First-principles data

We ran GGA-PBEsol on ordered Sn0.25Si0.25Ge0.5S2 (space group C2, No. 5) and found that its energy of formation is -0.36 eV per atom.
When OsNi3B4 (space group Pm, No. 6) is calculated with GGA-PBE, the calculated band gap is 0.00 eV.
We ran r²SCAN on the CoCu2(110) surface (space group C2/m, No. 12) (slab thickness = 9.4 Å) and found that its density of states within about 0.2 eV of the Fermi level is 0.544 states/eV per atom, its spin polarisation near the Fermi level is -41.68 % and its largest spin moment on one atom is 2.044 μB.
When BaPbS2O6 (space group P21/m) is calculated with optB88-vdW (remark: doubtful: it includes the strain energy of another functional's geometry), the energy of mixing from PbSO3 and BaSO3 in the Pnma structure is 4.960 meV/atom.
When the (0001) surface of InGaO3 (space group R-3) (4.7 Å film) is calculated with SevenNet-0+D3(BJ) (machine-learned potential), the surface energy is 1.41 J/m².
We ran PBE+D3 on the wurtzite magnesium telluride(10-10) surface (slab thickness = 4.0 Å) and found that its electron affinity is 2.91 eV.
We ran GGA-PBEsol on the cubic zinc sulfide(110) surface (slab thickness = 7.6 Å) and found that its electron affinity is 3.57 eV. In the lab, the (110) surface of ZnS (F-43m) shows an electron affinity of 3.8 eV ((110) face, photoemission ionisation energy minus band gap).
We ran GGA-PBEsol on FePtNi (space group P3m1, No. 156) and found that its density of states within about 0.2 eV of the Fermi level is 0.856 states/eV per atom, its mean Fermi velocity is 4.037 10⁵ m/s, its spin polarisation near the Fermi level is -57.07 % and its largest spin moment on one atom is 2.754 μB.
When the ordered Hf0.5Ti0.5MoC2(010) surface (space group C2/m, No. 12) (slab thickness = 6.2 Å) is calculated with GGA-PBE, the mean distance to the nearest neighbour is 2.063 Å, the distance between the film's outermost nuclei is 4.705 Å and the shortest distance between two atoms is 1.975 Å.
We ran MS2 on the ordered Ga0.75Al0.25P0.5As0.5(010) surface (space group Cm, No. 8) (slab thickness = 4.0 Å) and found that its electron affinity is 3.68 eV.
When α-calcium fluoride is calculated with GGA-PBE, the lattice constant a is 5.516 Å, the density is 3.090 g/cm³, the mean distance to the nearest neighbour is 2.388 Å and the mean distance from Ca to its 8 nearest neighbours is 2.388 Å. Experiment gives it a = 5.462 Å (X-ray powder diffraction standard) and a density of 3.1 g/cm³ (fluorite, specific gravity of mineral).
When a 2D form of ordered MoSe1.75S0.25 is calculated with GGA-PBE (remark: doubtful), the ionization potential is 5.27 eV.
We ran PBEsol+D3(BJ) on the sodium bismuthide(110) surface (space group Fm-3m, No. 225) (slab thickness = 10.8 Å) and found that its work function is 3.37 eV.
When BaSr3Sc2Nb2O12 (space group P4mm) is calculated with DFT-LDA (remark: doubtful: it includes the strain energy of another functional's geometry), the energy of mixing from Ba2ScNbO6 and Sr2ScNbO6 in the P4/mmm structure is 0.505 meV/atom.
When gallium phosphide (space group I-4m2, No. 119) (with +2.4% equibiaxial strain applied parallel to (001)) is calculated with DFT-LDA, the calculated widest gap near the Fermi level is 1.099 eV and the calculated gap between filled and empty levels is 1.099 eV. Experimentally, unstrained GaP (phase not stated) has a band gap of 2.24 eV (indirect, fundamental absorption edge).
We ran r2SCAN+D3(BJ) on ordered InAlAs0.5P0.5Bi (space group Cmm2, No. 35) (remark: doubtful: it includes the strain energy of another functional's geometry) and found that its energy of mixing from InAlAsBi and InAlPBi in the Pmm2 structure is 0.475 meV/atom.
When the (001) surface of FeCoNi (space group P2/m) (18.4 Å film) is calculated with GGA-PBE, the net moment is 1.67 μB per atom.
When a neutral Cd interstitial in MgCdZnO3 (space group Cm) (36-atom cell) is calculated with GGA-PBE, the calculated widest gap near the Fermi level is 0.521 eV and the calculated gap between filled and empty levels is 0.000 eV.
We ran GGA-PBEsol on Ti2SO (space group Imm2, No. 44) and found that its lattice constant a is 2.986 Å, its lattice constant b is 6.101 Å and its lattice constant c is 5.328 Å.
When the Co2CrSi(110) surface (space group Fm-3m, No. 225) (slab thickness = 8.0 Å) is calculated with GGA-PBE, the net moment is 0.64 μB per atom.
When the Ti2AgIn(110) surface (space group P4mm, No. 99) (slab thickness = 4.6 Å) is calculated with optB88-vdW (remark: doubtful: it includes the strain energy of another functional's geometry), the surface energy is 1.22 J/m².
When ordered K0.5Na1.5Te (space group P-4m2, No. 115) is calculated with GGA-PBE, the static permittivity is 8.5.
We ran r²SCAN on the (110) surface of KI (space group Pm-3m) (12.3 Å film) (remark: doubtful: it includes the strain energy of another functional's geometry) and found that its surface energy is 0.16 J/m². Measurements on KI (Fm-3m) find a surface energy of 0.139 J/m² ((001) face, extrapolated to 0 K, cleavage or contact angle).
When P_Se in ordered MoSSe0.5Te0.5 (space group P3m1, No. 156) (site fraction 1/4) is calculated with MACE-MPA-0+D3(BJ) (machine-learned potential), the substitution energy is 1.18 eV.